rev-vdW-DF2 predicts that Li2HfBr6 (P-31m, #162) has a volume of 26.5 Å³ per atom.
GGA-PBEsol gives GdBiSO2 (Cm, #8) a volume of 19.8 Å³ per atom.
SevenNet-0 (machine-learned potential) gives BaZnGe (Cmcm, #63) a volume of 28.4 Å³ per atom. As measured, BaZnGe (P63/mmc) has a volume of 27.68 Å³/atom (diffraction).
GGA-PBEsol predicts that PtNiCuRu (Imm2, #44) has a volume of 12.7 Å³ per atom.
GGA-PBEsol predicts that Al2Si2S3O3 (P1, #1) has a volume of 14.3 Å³ per atom.
r²SCAN gives Ti6Cd2P (P-62m) a volume of 17.4 Å³ per atom.
r²SCAN predicts that Ba2AuO2Br (R-3m) has a volume of 27.1 Å³ per atom.
GGA-PBEsol gives Mn2CuAs2O8 (P-1) a volume of 12.5 Å³ per atom.